yttrium oxide Y2O3 (#167) by DFT (PBEsol) => average volume per atom 14.3 Å^3/atom; vs experiment: Y2O3 (Ia-3): volume 15.07 Å³/atom (298 K, diffraction)